r²SCAN run on orthorhombic RuPt₂NiAl₄ (space group Pmmm, no. 47) finished: theoretical band gap = 0.0 eV
HSEsol run on diamond-cubic Ge (space group Fd-3m), (111) surface, 16.6 Å film, hydrogen-capped finished: theoretical band gap = 0.8 eV
HSE06 run on tetragonal ordered Mg₀.₇₅Zn₀.₂₅O (space group P4/mmm, no. 123), (110) face, 6.4 Å film finished: theoretical band gap = 3.8 eV
HSE06 run on In2AsSb (space group P3m1), (11-20) surface, 6.8 Å film finished: theoretical band gap = 1.3 eV; vs expt.: InAs0.50Sb0.50 (alloy, zinc blende, F-43m): band gap 0.11 eV (film, 5 K, magneto-infrared transmission)
r2SCAN+D3(BJ) run on Hf2ZrS4TeSe (space group Cm) finished: theoretical band gap = 0.9 eV
LDA run on LaCuAl₃, (100) film, about 8 Å thick finished: theoretical band gap = 0.0 eV
PBEsol run on tetragonal CoNiSi₄ (space group P4/nmm, no. 129), (100) face, 3.8 Å film finished: theoretical band gap = 0.0 eV
HSE06 run on tetragonal Al₃As₂Sb (space group I4̄m2, no. 119), (100) face, 4.2 Å film finished: theoretical band gap = 2.1 eV
PBE0@PBE run on monoclinic SiSSe (space group Pc, no. 7) finished: theoretical band gap = 3.7 eV
PBEsol run on orthorhombic Ti₃Co₂NiSi₃ (space group Amm2, no. 38), (110) face, 6.9 Å film finished: theoretical band gap = 0.0 eV
HSE06 run on B1 KF, (001) face, 21.2 Å film finished: theoretical band gap = 6.7 eV; vs expt.: bulk KF (rocksalt, Fm-3m): band gap 10.7 eV
PBE+D3 run on MgZn3S3Se (space group Cm), (010) surface, 3.9 Å film finished: theoretical band gap = 3.6 eV